{"compound": "rhombohedral TmBiO3", "space_group": "#148", "method": "the Hubbard-I limit (on PBEsol, with multiplets scaled to measurement)", "f-ion valence in the Hubbard-I approximation": 3, "energy to transfer an electron from the valence band to the f shell (Hubbard-I) [eV]": 4.8}
{"compound": "orthorhombic LiTb2Ir2", "space_group": "#71", "method": "the Hubbard-I limit (on PBEsol, with multiplets scaled to measurement)", "f-ion valence in the Hubbard-I approximation": 3, "energy to transfer an electron from the valence band to the f shell (Hubbard-I) [eV]": 3.8}